Simulation summary

| Compound | Symmetry | Case | Theory | Remark | Calculated minimum direct energy gap [eV] | experimental value |
|---|---|---|---|---|---|---|
| SnPbGeSi3N8 | No. 6 | -1% equibiaxial strain in (001) | optB88-vdW | - | 1.202 | - |
| Na2LiScF6 | No. 225 | - | PBEsol | - | 6.158 | - |
| As2Sn2O7 | Fd-3m | - | B3LYP | - | 4.003 | - |
| potassium sulfide | No. 194 | - | GLLB-SC | - | 5.791 | - |
| MgSnO3 | Pm-3m | at 10 GPa | HSE06@PBE | - | 4.091 | - |
| defect chalcopyrite cadmium gallium selenide | - | -0.75% equibiaxial strain in (110) | SCAN | - | 1.814 | unstrained CdGa2Se4 (I-4): smallest direct gap = 2.43 eV (optical absorption) |
| InGa2AlO6 | No. 8 | - | PBEsol+D3(BJ) | - | 2.117 | - |
| orthorhombic potassium niobate | - | [100] axis strained uniaxially by +2% | LDA | - | 2.763 | - |
| TiMo3S6Se2 | - | sheet, +2% biaxial strain in its plane | GFN1-xTB (tight binding) | doubtful: the gap is so narrow that the bands may be crossed or inverted | 0.078 | - |
| Pb2ZrSnO6 | No. 160 | - | GLLB-SC | - | 5.160 | - |
| alpha-quartz germanium dioxide | No. 154 | - | HSE06@PBE | - | 5.354 | band gap = 6.6 eV (hexagonal, quartz type) |
| Mg2SSe | No. 156 | - | PBEsol | - | 2.542 | - |
| corundum-type indium oxide | No. 167 | - | r²SCAN+D3(BJ) | - | 1.884 | In2O3 (Ia-3): optical gap = 3.7 eV |
| Sn2Ge2SSe3 | No. 6 | at p = 2 GPa | GLLB-SC | - | 1.171 | - |
| bismuth selenobromide | No. 62 | at the lattice parameters of BiSeI | HSE06@PBE | - | 2.171 | BiSeBr (Pnma): smallest direct gap = 1.54 eV (film, room-temperature photoluminescence peak) |
| Zr2GeSiO8 | No. 82 | [110] axis strained uniaxially by +1.2% | PW91 | - | 3.864 | - |
| GeSi7 | No. 156 | - | PBEsol | - | 0.792 | - |
| InGa5N6 | No. 8 | - | WC | - | 1.212 | - |
| cubic boron arsenide | No. 216 | - | PBEsol | - | 3.269 | smallest direct gap = 4.12 eV (298 K, ellipsometry) |
| AlB7N8 | No. 8 | at p = 4 GPa | r²SCAN+rVV10 | - | 2.523 | - |
| rutile tin dioxide | No. 136 | +2% equibiaxial strain in (001) | GW (G0W0@PBE) | - | 2.272 | unstrained SnO2 (P42/mnm): band gap = 3.6 eV (300 K, optical) |
| HfZnO3 | No. 155 | +2.25% strain along the [0001] axis, no transverse cell relaxation | HSE06 | - | 5.327 | - |
| silica | No. 5 | +3.6% shear deformation between [100] and [010] | PBE0@PBE | - | 8.301 | unstrained SiO2 (P42/mnm): optical gap = 8.75 eV (single crystal, 290 K, optical absorption threshold) |
| Ga6P5As | No. 25 | +0.8% equibiaxial strain in (100) | GLLB-SC | - | 1.961 | - |